DyAs (Fm-3m): calculated and measured properties

Volume. Calculations give 23.54 Å³/atom with AM05, 24.2 Å³/atom with r2SCAN+D4, 24.42 Å³/atom with r2SCAN, 24.45 Å³/atom with PBE0, 24.38 Å³/atom with r2SCAN0, 23.7 Å³/atom with HSEsol, 24.6 Å³/atom with PBE, 23.54 Å³/atom with PBEsol, 24.42 Å³/atom with HSE06, 24.01 Å³/atom with r2SCAN+D3, 23.94 Å³/atom with revTPSS, 24.12 Å³/atom with r2SCAN+rVV10, 22.84 Å³/atom with LDA and 23.18 Å³/atom with HSE06+D3. In the lab it is 24.14 Å³/atom (diffraction).

Lattice constant a. Calculations give 5.732 Å with PBEsol, 5.732 Å with AM05, 5.805 Å with PBE0, 5.745 Å with vdW-DF-cx, 5.816 Å with PBE, 5.802 Å with r2SCANh, 5.872 Å with RPBE, 5.959 Å with vdW-DF2, 5.874 Å with LAK, 5.745 Å with HSEsol, 5.802 Å with r2SCAN, 5.802 Å with HSE06, 5.778 Å with r2SCAN+rVV10 and 5.674 Å with LDA. In the lab it is 5.78 Å (NaCl type).

Formation energy. Calculations give -1.836 eV/atom with r2SCAN+rVV10, -1.542 eV/atom with PBE, -1.823 eV/atom with r2SCAN, -1.596 eV/atom with rev-vdW-DF2, -1.825 eV/atom with r2SCAN+D4, -1.594 eV/atom with LDA, -1.604 eV/atom with vdW-DF-cx, -1.567 eV/atom with PBEsol, -1.627 eV/atom with LAK, -1.802 eV/atom with HSEsol, -1.856 eV/atom with r2SCANh, -1.757 eV/atom with HSE06, -1.544 eV/atom with AM05 and -1.777 eV/atom with PBE0. Experiment gives -78.1 kcal/mol, or -1.69 eV/atom (formation enthalpy, NaCl structure).